How well do first-principles methods describe Ca2ZnSi2O7 (P-421m)?

Volume: lab: 12.80 Å³/atom (diffraction) | calculated: revPBE+D3 12.81 Å³/atom; PBE0 12.8 Å³/atom; r2SCAN meta-GGA 12.68 Å³/atom; DFT (PBEsol) 12.61 Å³/atom; r2SCAN0 12.54 Å³/atom; r2SCAN+D4 12.57 Å³/atom; HSE06 hybrid DFT 12.82 Å³/atom; BLYP 13.48 Å³/atom; HSEsol 12.45 Å³/atom; HSE06+D3 12.43 Å³/atom; DFT (PBE) 13.13 Å³/atom; r2SCAN+rVV10 12.54 Å³/atom; r2SCAN+D3 12.53 Å³/atom; DFT-LDA 12.12 Å³/atom
Density: lab: 3.357 g/cm³ (hardystonite, X-ray); 3.4 g/cm³ (hardystonite) | calculated: r2SCAN+rVV10 3.46 g/cm³; r2SCAN meta-GGA 3.42 g/cm³
Lattice constant a: lab: 7.87 Å (melilite type, tetragonal) | calculated: r2SCAN+rVV10 7.782 Å; HSE06+D3 7.76 Å; r2SCANh 7.797 Å; DFT (PBE) 7.895 Å; revPBE+D3 7.834 Å; DFT-LDA 7.7 Å; B3LYP 7.89 Å; HSEsol 7.763 Å; DFT (PBEsol) 7.796 Å; r2SCAN+D3 7.779 Å; HSE06 hybrid DFT 7.834 Å; PBE0 7.831 Å; r2SCAN0 7.779 Å; r2SCAN meta-GGA 7.81 Å
Static dielectric constant: lab: 11 (polycrystal, microwave measurement) | calculated: DFT-LDA 11; HSE06 hybrid DFT 11.7; r2SCAN meta-GGA 10.8; PBE+D3 11.7; DFT (PBEsol) 12.1; r2SCAN0 10.2; r2SCAN+rVV10 10.3; BLYP 13.7; B3LYP 12.2; PBE0 11.6; revPBE 14.1; r2SCAN+D4 10.5; DFT (PBE) 13.1; RPBE 14.2
Lattice constant c: lab: 5.014 Å (hardystonite, single crystal, X-ray diffraction) | calculated: HSEsol 4.958 Å; revPBE 5.115 Å; HSE06 hybrid DFT 5.011 Å; revPBE+D3 5.011 Å; r2SCAN+D3 4.969 Å; DFT (PBEsol) 4.982 Å; RPBE 5.134 Å; r2SCAN+rVV10 4.971 Å; DFT-LDA 4.907 Å; BLYP 5.104 Å; r2SCAN meta-GGA 4.992 Å; PBE0 5.009 Å; PBE+D3 5.003 Å; DFT (PBE) 5.056 Å